{"formula": "Ca₂Ni₂Zn", "sg": "#15", "xc": "DFT (PBE)", "magnetization M [μB/atom]": 0.0}
{"formula": "MnPtAs", "sg": "#131", "xc": "rev-vdW-DF2", "magnetization M [μB/atom]": 1.5}
{"formula": "LiMnPO₄", "sg": "#82", "xc": "DFT (PBEsol)", "magnetization M [μB/atom]": 0.7}
{"formula": "α-Fe₂O₃", "xc": "rSCAN", "magnetization M [μB/atom]": 0.0, "lab value": "saturation moment per atom = 0.002 μB (α (hematite), in a saturating field, along perpendicular to [111], weak ferromagnetic moment of canted antiferromagnet)"}
{"formula": "Fe₆AuSn₄", "sg": "#166", "xc": "DFT (LDA)", "magnetization M [μB/atom]": 1.1}
{"formula": "FeCo₃", "sg": "#123", "xc": "DFT (PBE)", "magnetization M [μB/atom]": 1.9}
{"formula": "Li₄NiTeO₆", "sg": "#5", "xc": "PBE+U", "magnetization M [μB/atom]": 0.2}
{"formula": "MgCr2O4", "sg": "Cmc21", "case": "+1% uniaxial strain along [001]", "xc": "DFT (PBE)", "magnetization M [μB/atom]": 0.0}
{"formula": "TiVO₄", "sg": "#113", "case": "[110] axis strained uniaxially by +2%", "xc": "DFT (PBEsol)", "magnetization M [μB/atom]": 0.2}
{"formula": "AgFeTi₂F₁₁", "sg": "#12", "xc": "PBE+U", "magnetization M [μB/atom]": 0.3}
{"formula": "MnBi", "sg": "P63/mmc", "case": "+2.4% biaxial strain in the (0001) plane, other dimensions held", "xc": "rVV10", "magnetization M [μB/atom]": 1.8, "lab value": "unstrained MnBi (low-temperature phase, P63/mmc): saturation moment per atom = 1.98 μB"}
{"formula": "CrFeCl4", "sg": "Cm", "case": "-1.2% biaxial strain in the (001) plane", "xc": "rev-vdW-DF2", "magnetization M [μB/atom]": 1.3}
{"formula": "LiNi₂BiO₄", "sg": "#12", "xc": "DFT (r2SCAN)", "magnetization M [μB/atom]": 0.1}
{"formula": "Fe₂PtPdNi₄", "sg": "#38", "case": "-1.5% axial strain along [001] at fixed cross-section", "xc": "DFT (PBEsol)", "magnetization M [μB/atom]": 1.1}
{"formula": "MgMnO₂", "sg": "#8", "xc": "SCAN", "remark": "not the ground state", "magnetization M [μB/atom]": 1.2}
{"formula": "Cu2Ga2HfSnO8", "sg": "Imm2", "case": "on the lattice of Cu2In2HfSnO8", "xc": "DFT (PBEsol)", "magnetization M [μB/atom]": 0.0}
{"formula": "MnFeNi₆", "sg": "#123", "case": "biaxially strained by +1.2% in the (110) plane", "xc": "DFT (PBE)", "magnetization M [μB/atom]": 1.3}
{"formula": "Mn₂NiGaN", "sg": "#123", "case": "+3.6% shear, axes [001] and [100]", "xc": "DFT (LDA)", "magnetization M [μB/atom]": 0.6}
{"formula": "CsSr2V3O10", "sg": "P4/mmm", "xc": "PBE+U", "magnetization M [μB/atom]": 0.0}
{"formula": "NiO", "sg": "R-3m", "case": "+2.4% biaxial strain in the (11-20) plane, other dimensions held", "xc": "WC", "magnetization M [μB/atom]": 0.0}
{"formula": "HFeO2", "sg": "P-1", "case": "at 4 GPa", "xc": "DFT (PBEsol)", "magnetization M [μB/atom]": 0.0}
{"formula": "CeRuPO", "sg": "#129", "case": "pressure: 15 GPa", "xc": "DFT (PBE)", "remark": "doubtful: the run may have ended in a false, metastable or unconverged electronic or spin state", "magnetization M [μB/atom]": 0.0, "lab value": "CeRuPO (tetragonal ZrCuSiAs type, P4/nmm) at ambient pressure: saturation moment per atom = 0.1075 μB (single crystal, along c, 2 K, SQUID magnetization)"}
{"formula": "CoTaO₄", "sg": "#109", "xc": "DFT (r2SCAN)", "magnetization M [μB/atom]": 0.0}
{"formula": "V10RuPd4", "sg": "P42/mnm", "xc": "DFT (PBE)", "magnetization M [μB/atom]": 0.0}